Calculated properties

With PW91, we obtain for rock-salt YSb (at 1.5 GPa) a volume of 29 Å^3/atom. In the lab, YSb (Fm-3m) at ambient pressure shows a volume of 29.28 Å³/atom (diffraction).
With MACE-MPA-0 (machine-learned potential), we obtain for PbCdSe2 [P3m1] a volume of 35 Å^3/atom.
Calculations on BeCd₄Se₂Te₃ [Cm] with r2SCAN yield a volume of 30 Å^3/atom.
With LDA, we obtain for InBP2 [R3m] (+1% biaxial strain in the (0001) plane) a volume of 18 Å^3/atom.